Computed values

* Ir2HgGa (P4/mmm): PET-OMAD-S (machine-learned potential) configurational energy (Fm-3m ordering taken as zero) -147.7 meV atom⁻¹
* C4H12Cl2CoN20 (P4nc): BLYP+U maximum spin magnetic moment on a single atom 2.687 μB
* PbHgSeTe (P4mm): WC (remark: doubtful) N(E) within ~0.2 eV of EF 0.454 states/eV per atom
* Ba2VInAl2S8 (P-42m), in the unit cell of Sr2VInAl2S8: PBEsol elastic modulus C44 9.42 GPa, maximum spin magnetic moment on a single atom 1.677 μB, Poisson's ratio (Hill) 0.346, longitudinal wave speed cL in a polycrystal 4.358 km s⁻¹, vt (polycrystal) 2.116 km s⁻¹, ΘD (elastic) 246.1 K
* Ti2TaMoNi2 (P4mm): PET-OMat-S (machine-learned potential) G_VRH 40.47 GPa, isotropic Young's modulus in the Voigt–Reuss–Hill (VRH) scheme 112.2 GPa, elastic modulus C11 220.4 GPa, elastic modulus C12 136.1 GPa, elastic modulus C13 124.6 GPa, elastic modulus C33 264.5 GPa
* C10H8Br2I2N2Pd (P-1): r²SCAN+rVV10 calculated band gap 1.96 eV
* MnFe6Co (P4/mmm): SevenNet-l3i5 (machine-learned potential) incompressibility 126 GPa
* B5P2AsSb2 (R3m): PET-MAD-S 1.6 (machine-learned potential) E_form 0.03 eV per atom
* Ba2CuO2Cl2 (I4/mmm): MACE-MPA-0 (machine-learned potential) volume per atom 21.7 A^3/atom
* C4H8I4Sn (P-42_1c): optPBE-vdW volume per atom 19.6 A^3/atom; vs experiment: volume 19.25 Å³/atom (298 K, diffraction)
* C17H22B10 (P-1), pressurized to 1.5 GPa: MACE-MPA-0+D3(BJ) (machine-learned potential) volume per atom 8.8 A^3/atom; vs experiment: C17H22B10 (P-1) at ambient pressure: volume 9.63 Å³/atom (293 K, diffraction)
* Rb3KIn4Sb4H4 (R3m): PET-OMAD-S (machine-learned potential) volume per atom 29.4 A^3/atom
* Ni3Ga (I4/mmm): r2SCAN E_form -0.26 eV per atom
* CaK2Se2 (P-3m1), (10-10) plane strained biaxially by +0.8%: PBEsol+D3(BJ) calculated band gap 1.94 eV
* MgCd2S3 (P3m1): PBEsol+D3 mh* (harmonic average over directions) 0.412 m_0
* alpha-N (Pa-3), pressurized to 1 GPa: r²SCAN+D3(BJ) (remark: doubtful: the pseudopotential, basis or grid may have caused an error) mh* (harmonic average over directions) 6.749 m_0
* Ga2AlAs2P (P3m1): WC volume per atom 22.1 A^3/atom
* SnGe4Si7 (P3m1), +3% biaxial strain in the (0001) plane, other dimensions held: PBEsol E(ε) − E(0) 21.77 meV atom⁻¹, mean in-plane stress σ∥ (positive = tensile) 4.937 GPa
* LaBr3 (R-3): rVV10 volume per atom 39.2 A^3/atom; vs experiment: LaBr3 (P63/m): volume 30.98 Å³/atom (diffraction)
* SnZnSeTe (Cc): PET-OMAD-S (machine-learned potential) volume per atom 26.9 A^3/atom
* Si5C (P2/m), -2.25% biaxial strain in the (001) plane, other dimensions held: GFN1-xTB (tight binding) N(E) within ~0.4 eV of EF 0.174 states/eV per atom, E(ε) − E(0) 14.95 meV atom⁻¹, mean in-plane stress σ∥ (positive = tensile) -6.181 GPa
* VSi2 (I4/mmm), on the lattice of VGe2: r2SCAN ΘD (elastic) 653.3 K; vs experiment: unstrained VSi2 (P6222): Debye temperature 660 K (calorimetric, low-temperature specific heat)
* LiTiPb2O6 (R3): r2SCAN unit-cell edge length a 5.451 Å, c lattice constant 14.69 Å, density ρ 7.448 g/cm^3, average nearest-neighbor distance 2.022 Å, shortest Pb–neighbor distance in the first coordination shell 2.141 Å, distance from lead to the furthest atom in its first coordination sphere 2.355 Å
* RhCo3Ag3Cu (P-4m2), (110) plane strained biaxially by -2.25%: TM net spin moment 0.77 μB per atom